| formula | space group | system | theory | remark | result | experiment |
|---|---|---|---|---|---|---|
| Ca2PdHgO4 | P4/mmm, #123 | - | DFT-PBEsol | - | V/N 17 Å³ per atom | - |
| YScIn2N4 | Pmm2, #25 | +1.6% uniaxial strain parallel to [100] | DFT-PBE | - | a 3.404 Å; b lattice parameter 4.714 Å; c-axis lattice parameter 6.572 Å; crystal density 6.606 g/cm³; avg. NN distance r_NN 2.331 Å; shortest Sc–neighbor distance in the first coordination shell 2.272 Å | - |
| Cs4TiSe4 | P-43m | - | DFT (r2SCAN) | - | V/N 41 Å³ per atom | - |
| BiAlPAs | R3m | - | PET-OMat-S (machine-learned potential) | - | V/N 28 Å³ per atom | - |
| ordered GaP0.875As0.125 | Cm, #8 | - | PBE+D3 | doubtful: it includes the strain energy of another functional's geometry | E_form -0.3 eV/atom | - |
| ordered ZnSe0.5S0.5 | P3m1, #156 | +1% uniaxial strain parallel to [11-20] | r²SCAN+D3(BJ)-ATM | - | low-frequency dielectric constant 9 | - |
| Fe2Co3Ni3 | Pmmm | - | DFT-PBEsol | - | net magnetization 1.5 μB per atom | - |
| GeCrTe3 | - | 2D form, +0.8% equibiaxial in-plane strain | DFT (LDA) | - | highest spin moment of any atom 2.783 Bohr magnetons | - |
| ordered Hf0.5Zr0.5 | P-6m2, #187 | at a pressure of 1.5 GPa | DFT-PBE | - | V/N 23 Å³ per atom | - |
| Pb2FeNbO6 | Pmm2 | spins alternating (100) planes | DFT (r2SCAN) | - | highest spin moment of any atom 4.009 Bohr magnetons | PbFe0.5Nb0.5O3 (alloy, rhombohedral perovskite, R3): ordered moment 0.8 μB (polycrystal, for Fe, 77 K, neutron diffraction) |
| Zr3MoSi4 | Pm, #6 | - | MACE-MPA-0 (machine-learned potential) | without LO-TO splitting | highest-frequency Γ mode without LO–TO splitting 366 cm-1 | - |
| Na2GeO3 | Cmc21, #36 | - | DFT-PBEsol | - | V/N 14 Å³ per atom | volume 13.83 Å³/atom (diffraction) |
| SiO2 | P6522, #179 | +0.75% uniaxial strain parallel to [0001] | DFT-PBEsol | - | V/N 18 Å³ per atom | unstrained SiO2 (P3221): volume 13.03 Å³/atom (diffraction) |
| B2 CoFe | Pm-3m | +3% uniaxial strain along [111] | DFT-PBEsol | - | net magnetization 2.2 μB per atom | unstrained CoFe (Pm-3m): saturation moment per atom 2.4 μB (nearly complete atomic order) |
| V3Co | Pm-3n, #223 | -0.8% isotropic strain within the (001) plane | DFT-PBEsol | - | E_strained − E_unstrained 2.521 meV per atom; average in-plane normal stress (+ tensile, − compressive) -4.079 GPa | - |
| Be3CoO4 | I-42m, #121 | - | PET-OMat-S (machine-learned potential) | without LO-TO splitting | highest-frequency Γ mode without LO–TO splitting 747 cm-1 | - |